{"formula": "GdAl2", "sg": "Fd-3m, #227", "xc": "revPBE", "B_0 [GPa]": 72, "measured": "bulk modulus = 75.3 GPa"}
{"formula": "skutterudite CoAs3", "xc": "r²SCAN+D3", "B_0 [GPa]": 129, "measured": "bulk modulus = 101 GPa (skutterudite)"}
{"formula": "half-Heusler TiNiSn", "sg": "F-43m", "xc": "rev-vdW-DF2", "B_0 [GPa]": 130, "measured": "bulk modulus = 124.9 GPa"}
{"formula": "Sr(NO3)2", "sg": "Pa-3, #205", "xc": "revTPSS", "B_0 [GPa]": 30, "measured": "bulk modulus = 33.7 GPa (at 293 K)"}
{"formula": "dioptase (CuSiO3·H2O)", "xc": "PBEsol", "B_0 [GPa]": 93}
{"formula": "green phase BaYb2CuO5", "xc": "PET-OMat, Reuss's bound at 300 K, on a structure that the potential relaxed and DFT didn't", "B_0 [GPa]": 114, "measured": "bulk modulus = 170 GPa"}
{"formula": "CsTi3Bi5", "sg": "P6/mmm, #191", "xc": "r²SCAN, Reuss's bound, as under hydrostatic pressure", "B_0 [GPa]": 19}
{"formula": "hcp Er", "xc": "optB88-vdW", "B_0 [GPa]": 46, "measured": "bulk modulus = 41.1 GPa"}
{"formula": "wolframite-type MgWO4", "sg": "P2/c", "xc": "rVV10", "B_0 [GPa]": 141, "measured": "bulk modulus = 144 GPa (single crystal, high-pressure single-crystal diffraction of Macavei and Schulz)"}
{"formula": "stibnite Sb2S3", "xc": "r²SCAN+rVV10", "B_0 [GPa]": 29, "measured": "bulk modulus = 26.9 GPa (pressure-volume equation of state)"}
{"formula": "cubic BaSnO3", "xc": "revPBE+D3", "B_0 [GPa]": 138, "measured": "bulk modulus = 145.87 GPa (cubic, ceramic, 298 K, about 95% dense, derived from measured E and G)"}
{"formula": "aragonite-type SrCO3", "xc": "B3LYP", "B_0 [GPa]": 59, "measured": "bulk modulus = 59 GPa (strontianite (aragonite type), single crystal, 298 K, adiabatic, from single-crystal stiffnesses, Brillouin spectroscopy)"}